Computed values

Crystal	Symmetry	System	Theory	Remark	Result	lab value
L12 Pt3Zn	-	(110) slab, outermost layer PtZn, subsurface 2 Pt and, on the other side, outermost layer 2 Pt, subsurface PtZn	r²SCAN	-	mean surface energy γ 1.88 J m⁻²; half the trace of the mean surface stress tensor (tensile positive) 1.4 N/m	-
Cr2 O8 Sr3	#166	-	r²SCAN	-	mean atomic volume 13.8 Å3/atom	volume 13.89 Å³/atom (diffraction)
Hf3 O8 Ti1	#121	Ni atom occupying a Hf lattice site (Ni_Hf), 4d site at (0, 0.5, 0.25)	r2SCAN with HSE06 band edges	-	E_ZPL (electron capture, initial charge -1) 3.10 eV; reorganization energy for electron capture by the q = -1 defect 1.13 eV; mean energy of the phonons coupled to electron capture by a center of charge -1 56 meV; Huang–Rhys factor (lower bound) for electron capture in the -1 charge state 20.1; classical electron capture barrier ΔE_b (initial charge -1) 0.86 eV; emission peak energy for radiative electron capture in charge state -1 1.97 eV	-
LaTa3O9	Pnma	interstitial H	HSE06	-	ε(+1/-1) − E_v 3.67 eV; E_c − ε(+1/-1) 0.62 eV	-
BaGaSnH	P3m1	Ga vacancy, in equilibrium with the phases into which the crystal would decompose	r2SCAN with HSE06 band edges	further charges may be stable	defect formation enthalpy with the Fermi energy at midgap 2.01 eV	-
Cd4 Se1 Te3	#25	Li atom occupying a Cd lattice site (Li_Cd), site multiplicity 1, Wyckoff letter b, coordinates 0, 0.5, 0.04	r2SCAN+rVV10 with HSE06 band edges	further charges may be stable	ε(0/-1) − E_v 0.10 eV; E_c − ε(0/-1) 1.29 eV	-
potassium lanthanum sulfide	#166	S vacancy (V_S)	r2SCAN+rVV10 with HSE06 band edges	further charges may be stable	zero-phonon line for hole capture in charge state +1 2.02 eV; lattice relaxation energy for hole capture by the +1 charge state 0.67 eV; ⟨ħω⟩ (h⁺ capture, initial q = +1) 23 meV; HR factor S, lower limit (h⁺ capture, charge state +1) 29.4; classical hole capture barrier (q = +1) 0.69 eV; emission peak energy for radiative hole capture in charge state +1 1.36 eV	-
Ag1 Au1 Ba4 O6	#63	Ag-on-Ba antisite defect (Ag_Ba), on the 8e position, fractional coordinates 0.35, 0, 0	HSE06	-	ε(0/-1) − E_v 0.34 eV; E_c − ε(0/-1) 2.72 eV; ε(-1/-3) − E_v 2.21 eV; E_c − ε(-1/-3) 0.85 eV	-
Ca1 O11 P4	#14	(001) slab, outermost layer half a plane of O, subsurface half a plane of O and 2 O, from the bulk band edges	HSE06	-	E_vac − E_VBM 9.79 eV	-
Cu13 Ge3 Mo1 S16	#218	(100) slab, outermost layer 2 Cu (out of Cu7Ge), subsurface 8 S	r²SCAN	-	E_vac − E_F 5.95 eV	-
indium formate	#173	Mg atom occupying an In lattice site (Mg_In)	r2SCAN+rVV10 with HSE06 band edges	further charges may be stable	unpaired electron count at charge 0 1; unpaired electron count at charge -1 0.00	-
barium copper sulfur fluoride	#129	S vacancy (V_S), in the growth environment that most promotes this defect	r2SCAN with HSE06 band edges	further charges may be stable	formation energy at the VBM for charge state +2 0.85 eV; formation energy at the VBM for charge state +1 1.95 eV; formation energy at the VBM for charge state 0 2.42 eV	-